{"formula": "TiCrMoN3", "sg": "P3m1", "case": "at a pressure of 6 GPa", "xc": "PET-OMat-S (machine-learned potential)", "V/N [Å³/atom]": 9.3}
{"formula": "SnPb2S3", "sg": "Immm", "case": "+1.5% (001) biaxial strain", "xc": "PBEsol", "lowest optical-branch frequency at the BZ center (negative for an imaginary mode) [cm^-1]": -78.50}
{"formula": "Pt2S3Se", "sg": "P3m1", "xc": "r²SCAN+rVV10", "remark": "doubtful: it includes the strain energy of another functional's geometry", "formation energy [eV/atom]": -0.48}
{"formula": "BP (boron phosphide)", "sg": "P-6m2", "xc": "r²SCAN+rVV10", "B0 [GPa]": 71, "experimental value": "BP (F-43m): bulk modulus 173 GPa"}
{"formula": "C", "sg": "Fd-3m", "xc": "AM05", "calculated minimum vertical band gap [eV]": 5.583, "experimental value": "smallest direct gap 7.0 eV (diamond, approximate, optical spectrum threshold)"}
{"formula": "Pt5Pd2NiSi8", "sg": "Pm", "xc": "PBE", "density of states N(E) averaged over approximately EF ± 0.4 eV [states/eV per atom]": 0.281}
{"formula": "hR3-calcium disilicide", "case": "-1.2% (0001) biaxial strain", "xc": "PBEsol", "V/N [Å³/atom]": 21.5, "experimental value": "unstrained CaSi2 (P-3m1): volume 22.25 Å³/atom (diffraction)"}
{"formula": "Ba4Ni9In13", "sg": "P-6m2", "xc": "PBE", "formation energy [eV/atom]": -0.22}